Calculations on diamond-cubic Ge in Fd-3m, No. 227 with DFT-PBE (remark: doubtful) yield a density of 5.053 g cm⁻³. In the lab, it shows a density of 5.3267 g/cm³ (diamond, 300 K).
With PET-OMAD-S (machine-learned potential), we obtain for the hafnium zirconium titanium nitride Hf2ZrTi2N5 in Imm2, No. 44 a K0 of 248 GPa.
With DFT-PBEsol, we obtain for rutile-type FeF2 a volume of 11.9 Å3/atom. Measurements on it find a volume of 12.16 Å³/atom (diffraction).
Calculations on wurtzite GaAs in P63mc with DFT-PBEsol yield a K0 of 70 GPa. Experimentally, GaAs (zincblende, F-43m) has a bulk modulus of 75.5 GPa (300 K).
With DFT-PBE, we obtain for the lithium nickel tungsten oxide Li2NiW2O8 in P-1, No. 2 ((010) plane strained biaxially by +2%, remaining dimensions unchanged) a mean distance to the closest neighbouring atom of 1.906 Å, a minimum distance from W to its nearest neighbors of 1.796 Å and a longest W bond length in the first coordination shell of 2.309 Å.
Calculations on cubic double perovskite Cs2AgSbI6 with LAK yield a volume of 45.5 Å3/atom.
Calculations on rammelsbergite (NiAs2) in Pnnm with DFT-PBEsol yield a density of electronic states g(E) within roughly 0.2 eV on either side of the Fermi level of 0.407 states/eV per atom.
Calculations on the barium carbide BaC8 in Fddd, No. 70 with DFT-PBE yield a calculated energy band gap of 0.00 eV.